DFT results

## hexagonal LiCd₇ (#187)
MACE-MPA-0 (machine-learned potential) results
second-order elastic constant C44: 7.65 GPa
isotropic Poisson ratio (VRH): 0.422
vL (polycrystal): 2.314 km/s
polycrystalline transverse sound velocity: 0.850 km/s
Debye temperature derived from elastic moduli: 103.2 K

## trigonal Cd₂STe (#156)
SevenNet-0 (machine-learned potential) results
second-order elastic constant C44: 9.26 GPa
isotropic Poisson ratio (VRH): 0.378
vL (polycrystal): 3.194 km/s
polycrystalline transverse sound velocity: 1.413 km/s
Debye temperature derived from elastic moduli: 151.0 K

## Li (Im-3m)
AM05 results
second-order elastic constant C44: 12.97 GPa
isotropic Poisson ratio (VRH): 0.347
experiment: C44 = 8.78 GPa (bcc, single crystal, 298 K), Poisson's ratio = 0.359 (bcc)

## rhombohedral Bi₃InSe₃Te₃ (#160)
PET-OMat-S+D3(BJ) (machine-learned potential) results
second-order elastic constant C44: 9.53 GPa
isotropic Poisson ratio (VRH): 0.350

## face-centered cubic Pd
LDA results
second-order elastic constant C44: 84.36 GPa
isotropic Poisson ratio (VRH): 0.390
vL (polycrystal): 4.925 km/s
polycrystalline transverse sound velocity: 2.089 km/s
Debye temperature derived from elastic moduli: 290.7 K
experiment: C44 = 71.7 GPa (fcc, 298 K), Poisson's ratio = 0.39 (296 K, annealed), longitudinal speed of sound = 4.57 km/s (ultrasonic), transverse speed of sound = 1900 m/s (fcc), Debye temperature = 275 K (from elastic constants, elastic constants extrapolated to 0 K)

## tetragonal Rb₂LiBiCl₆ (#123)
PET-OMat-S (machine-learned potential) results
second-order elastic constant C44: 3.69 GPa

## hexagonal-diamond Ge
CHGNet 0.3.0 (machine-learned potential) results
second-order elastic constant C44: 6.47 GPa
isotropic Poisson ratio (VRH): 0.473
empirical Vickers hardness estimate: 0.420 GPa
vL (polycrystal): 3.264 km/s
polycrystalline transverse sound velocity: 0.742 km/s
Debye temperature derived from elastic moduli: 87.68 K
experiment: Ge (Fd-3m): longitudinal speed of sound = 5.18 km/s (293 K), transverse speed of sound = 3.1 km/s (293 K); Ge (diamond cubic, Fd-3m): Poisson's ratio = 0.278 (125 to 375 K); Ge (diamond structure, Fd-3m): Debye temperature = 370 K (approximate value); Ge (diamond, Fd-3m): Knoop hardness = 780 kgf/mm² (300 K)

## wurtzite HgTe
PBE results
second-order elastic constant C44: 10.61 GPa
isotropic Poisson ratio (VRH): 0.332
vL (polycrystal): 2.626 km/s
polycrystalline transverse sound velocity: 1.317 km/s
Debye temperature derived from elastic moduli: 132.0 K
experiment: HgTe (F-43m): Poisson's ratio = 0.344 (isotropic average of measured elastic constants), longitudinal speed of sound = 2.76 km/s (298 K); HgTe (zincblende, F-43m): Debye temperature = 148 K (calorimetric, low-temperature limit)

## wurtzite InSb
revPBE+D3(BJ) results
remark: doubtful
second-order elastic constant C44: 14.89 GPa
isotropic Poisson ratio (VRH): 0.323
empirical Vickers hardness estimate: 2.642 GPa
vL (polycrystal): 3.441 km/s
polycrystalline transverse sound velocity: 1.758 km/s
Debye temperature derived from elastic moduli: 179.8 K
experiment: InSb (F-43m): Knoop hardness = 2.2 GPa, longitudinal speed of sound = 3.59 km/s (293 K), transverse speed of sound = 1.91 km/s (293 K); InSb (sphalerite, F-43m): Poisson's ratio = 0.27; InSb (zincblende, F-43m): Debye temperature = 200 K (0 K)

## fcc Au
PBEsol results
second-order elastic constant C44: 35.67 GPa
experiment: C44 = 42 GPa (cubic, single crystal, 296.5 K)

## tetragonal RbKNb₂O₆ (#123)
SevenNet-l3i5 (machine-learned potential) results
second-order elastic constant C44: 82.70 GPa
isotropic Poisson ratio (VRH): 0.247
vL (polycrystal): 7.921 km/s
polycrystalline transverse sound velocity: 4.590 km/s
Debye temperature derived from elastic moduli: 636.2 K

## trigonal InGa₅As₆ (#156)
GFN1-xTB (tight binding) results
second-order elastic constant C44: 20.22 GPa
isotropic Poisson ratio (VRH): 0.305
empirical Vickers hardness estimate: 3.989 GPa
vL (polycrystal): 4.253 km/s
polycrystalline transverse sound velocity: 2.251 km/s
Debye temperature derived from elastic moduli: 258.9 K